crystal  symmetry  case  method  remark  result  measured
orthorhombic NiRu3Si3Zr2  Amm2, orthorhombic  -  PET-OMat-S (machine-learned potential)  -  formation energy from the elements -0.71 eV per atom  -
Cr2GaC MAX phase  P63/mmc  As substituting for Ga, 1 in 8  PBEsol  -  ΔE_sub 0.40 eV  -
GaInTe  -  (11-20) film, thickness t ≈ 8 Å  v2-sregTM  -  density of electronic states g(E) within roughly 0.2 eV on either side of the Fermi level 0.296 states/eV per atom  -
hexagonal ordered W0.75Mo0.25S1.5Se0.5  P-6m2, hexagonal  -  B1WC  -  theoretical width of the largest electronic gap close to EF 0.981 eV; theoretical electronic gap between occupied and empty levels 0.981 eV  -
Nb5Te4  I4/m  (101) surface, 3.4 Å film  SOGGA  doubtful: it includes the strain energy of another functional's geometry  surface energy γ 1.38 J m-2  -
trigonal In2N3Sc  P-3m1, trigonal  Ti substituting for Sc (TiSc), 1/4 substitution  PBEsol  doubtful: the moment doesn't fit the electron count, so bands are partly filled on this k-mesh  total spin magnetic moment of the cell 0.833 μ_B; largest local magnetic moment (spin contribution) 0.467 μ_B  -
rhombohedral AlCl3 (aluminum chloride)  R-3, rhombohedral  sheet, thickness of 3 layers  optB88-vdW  -  theoretical band gap 5.56 eV  -
RuCo2Al  -  (110) film, about 8 Å thick, with Ti for the outermost Al  r2SCAN  doubtful  density of electronic states g(E) within roughly 0.2 eV on either side of the Fermi level 0.467 states/eV per atom; spin polarisation near the Fermi level -3.28 %; largest local magnetic moment (spin contribution) 1.677 μ_B  -
GaAlNSb  Cc  (010) surface, 11.2 Å film  HISS+SOC  -  ionization energy 4.99 eV  -
cubic CuSeTe  P213, cubic  -  rev-vdW-DF2  -  density of electronic states g(E) within roughly 0.4 eV on either side of the Fermi level 0.616 states/eV per atom  -
orthorhombic Cu2ZnGeSe4 (copper zinc germanium selenide)  Fmm2, orthorhombic  -  MACE-MPA-0 (machine-learned potential)  -  volume per atom 22.6 Å3/atom  Cu2ZnGeSe4 (I-42m): volume = 21.73 Å³/atom (diffraction)
RhPt2Cu5  I4/mmm  -  r2SCAN+rVV10  -  formation energy from the elements -0.07 eV per atom  -
trigonal HgLaPd  P31m, trigonal  -  r2SCAN+SOC  -  density of electronic states g(E) within roughly 0.4 eV on either side of the Fermi level 0.654 states/eV per atom  -
tetragonal CoGeMn2  P4/mmm, tetragonal  -  r2SCAN  -  density of electronic states g(E) within roughly 0.4 eV on either side of the Fermi level 0.618 states/eV per atom; spin polarisation near the Fermi level -27.27 %; largest local magnetic moment (spin contribution) 2.861 μ_B  -
orthorhombic Hf2MoSi2Ta  Pmc21, orthorhombic  Nb substituting for Ta (NbTa), 1/4 substitution  optB88-vdW  doubtful: it includes the strain energy of another functional's geometry  ΔE_sub 0.01 eV  -
Ta3VS10  Pm  -  rVV10  -  formation energy from the elements -0.79 eV per atom  -
cubic Cr3Ir  Pm-3n, cubic  Al substituting for Ir (AlIr), 1/8 substitution  r2SCAN  -  ΔE_sub -0.21 eV  -
tetragonal BCPdY (100) surface  P4/nmm, tetragonal  t_film = 9.3 Å  r2SCAN  -  density of electronic states g(E) within roughly 0.2 eV on either side of the Fermi level 0.215 states/eV per atom  -
rhombohedral AgBiTe2 (silver bismuth telluride)  R-3m, rhombohedral  Sb substituting for Te (SbTe), 1/14 substitution  SevenNet-0 (machine-learned potential)  -  ΔE_sub 0.54 eV  -
monoclinic Al2In3NP4  Cm, monoclinic  neutral native In interstitial (In(i)), calculated in a cell of 30 atoms  r2SCAN  -  maximum displacement of a host atom from its unrelaxed position 1.674 Å  -
ZnSe (zinc selenide)  -  Pt substituting for Zn (PtZn), 1/16 substitution  HSE06  doubtful: the run may have ended in a false, metastable or unconverged electronic or spin state  theoretical width of the largest electronic gap close to EF 0.706 eV; theoretical electronic gap between occupied and empty levels 0.178 eV  undoped ZnSe (cubic, F-43m): band gap = 2.8 eV
cubic NTi4  Pm-3m, cubic  -  HSE06  -  density of electronic states g(E) within roughly 0.4 eV on either side of the Fermi level 0.732 states/eV per atom; isotropic shear modulus μ (Hill approximation) 94.26 GPa; polycrystalline Young's modulus (Hill) 239.7 GPa; single-crystal elastic constant C11 289.1 GPa; single-crystal elastic constant C12 117.9 GPa; single-crystal elastic constant C44 100.5 GPa  -
tetragonal Cr4GaNiS8  I-4m2, tetragonal  Se substituting for S (SeS) (next to 3 Cr and 1 Ni), 1/16 substitution  r2SCAN  doubtful: it includes the strain energy of another functional's geometry  ΔE_sub 0.24 eV  -
rhombohedral GaIn8Sn6  R-3, rhombohedral  Mg substituting for In (MgIn) (13-fold site), 1/16 substitution  PBEsol  -  ΔE_sub -0.26 eV  -
tetragonal CrBr2 (chromium(II) bromide)  P42/mnm, tetragonal  (001) face, t_film = 9.4 Å  PBEsol  -  surface energy γ 0.46 J m-2  -
monoclinic ordered WSe0.5Te1.5  Cm, monoclinic  sheet, 1L nanosheet  HSE06  doubtful  electron affinity χ 3.34 eV  -
monoclinic Al2InO6Sc  Cm, monoclinic  -  MACE-MPA-0 (machine-learned potential)  doubtful: the cell and its end members may not have kept one structure  formation energy referenced to the Cm phases of InSc3O6 and InAl3O6 32.20 meV per atom  -
K2TlGaF6  R-3  Cl substituting for F, 1 in 18  HSE06  -  theoretical width of the largest electronic gap close to EF 5.931 eV; theoretical electronic gap between occupied and empty levels 5.931 eV  -
tetragonal Co4Pt5Zn (110) surface  P4/mmm, tetragonal  t_film = 3.8 Å  PBEsol  -  density of electronic states g(E) within roughly 0.2 eV on either side of the Fermi level 1.227 states/eV per atom; spin polarisation near the Fermi level -70.28 %; largest local magnetic moment (spin contribution) 2.084 μ_B  -
cubic CrRh3  Pm-3m, cubic  -  r2SCAN-L  -  theoretical band gap 0.00 eV  -
RhPt2Sn4  R-3m  -  r2SCAN  -  density of electronic states g(E) within roughly 0.2 eV on either side of the Fermi level 0.331 states/eV per atom  -
monoclinic Cd3Hg3MgTe7  Cm, monoclinic  neutral Te monovacancy (VTe) (site 5 of 7), 42-atom supercell, referenced to the pure elements  r2SCAN  doubtful: it includes the strain energy of another functional's geometry  formation enthalpy 2.32 eV  -